Simulation summary

Within HSE06, on the structure from r2SCAN+rVV10, orthorhombic K2PdS2 (Immm, no. 71) is found to have an electronic permittivity in HSE06 of 4.96.

monoclinic VP2O7 (P21, no. 4) was studied in HSE06, on the structure from r2SCAN+U, where its electronic permittivity in HSE06 equals 3.34.

orthorhombic AsPO5 (P212121, no. 19) was studied in HSE06, on the structure from r2SCAN, where its electronic permittivity in HSE06 equals 2.96.

zinc-blende GaAs (F-43m) was studied in HSE06, on the structure from r2SCAN, where its electronic permittivity in HSE06 equals 10.86. Experiment gives it an electronic permittivity of 10.9 (cubic).

Within HSE06, on the structure from r2SCANh, monoclinic NaCaTiTaO6 (Pc, no. 7) is found to have an electronic permittivity in HSE06 of 4.68.

Within HSE06, on the structure from r2SCAN, orthorhombic La2Ti2O7 (lanthanum dititanate) (Cmc21, no. 36) is found to have an electronic permittivity in HSE06 of 4.73.

monoclinic Ca3GaN3 (C2/m, no. 12) was studied in HSE06, on the structure from r2SCAN, where its electronic permittivity in HSE06 equals 5.38.

tetragonal ZnBeSe2 (I-42d, no. 122) was studied in HSE06, on the structure from HSEsol, where its electronic permittivity in HSE06 equals 5.86.

wurtzite-stannite Li2CdGeS4 was studied in HSE06, on the structure from r2SCAN, where its electronic permittivity in HSE06 equals 4.39.

Within HSE06, on the structure from r2SCAN, orthorhombic CaTi2O5 (Cmcm, no. 63) is found to have an electronic permittivity in HSE06 of 4.63.

tetragonal Ba2AuScO4 (P4/mmm, no. 123) was studied in HSE06, on the structure from r2SCAN, where its electronic permittivity in HSE06 equals 4.20.

n = 2 Ruddlesden–Popper Sr3Ti2O7 was studied in HSE06, on the structure from r2SCAN, where its electronic permittivity in HSE06 equals 4.51. In experiments on it, the electronic permittivity is 4.7 (powder, infrared reflectivity fit).

rhombohedral ZnAlAsS (R3m, no. 160) was studied in HSE06, on the structure from r2SCAN+rVV10, where its electronic permittivity in HSE06 equals 6.54.

Within HSE06, on the structure from r2SCANh, rhombohedral Ba2SrTeO6 (R-3, no. 148) is found to have an electronic permittivity in HSE06 of 3.49.

rhombohedral Na2Nb4O11 (R-3c, no. 167) was studied in HSE06, on the structure from r2SCANh, where its electronic permittivity in HSE06 equals 5.06.

LiGdO2 (Pnma) was studied in HSE06, on the structure from r2SCAN, where its electronic permittivity in HSE06 equals 3.52.

monoclinic HfSnO4 (P2/c, no. 13) was studied in HSE06, on the structure from r2SCAN, where its electronic permittivity in HSE06 equals 4.01.

tetragonal Sr2OTe (P4/nmm, no. 129) was studied in HSE06, on the structure from HSEsol, where its electronic permittivity in HSE06 equals 4.69.

Within HSE06, on the structure from r2SCAN, orthorhombic LaScO3 (Pnma) is found to have an electronic permittivity in HSE06 of 4.30.

rhombohedral ordered Mg0.5Hg0.5O (R-3m, no. 166) was studied in HSE06, on the structure from r2SCAN, where its electronic permittivity in HSE06 equals 4.52.

cubic Gd3YO6 (Ia-3, no. 206) was studied in HSE06, on the structure from r2SCAN, where its electronic permittivity in HSE06 equals 3.69.

orthorhombic BaYCuS3 (Cmcm, no. 63) was studied in HSE06, on the structure from r2SCANh, where its electronic permittivity in HSE06 equals 5.62.

Within HSE06, on the structure from r2SCAN+rVV10, orthorhombic PbSe (lead(II) selenide) (Cmcm, no. 63) is found to have an electronic permittivity in HSE06 of 14.60. In experiments on PbSe (Fm-3m), the electronic permittivity is 22.9 (298 K).

BaCdO2 (Pnma) was studied in HSE06, on the structure from r2SCAN, where its electronic permittivity in HSE06 equals 4.31.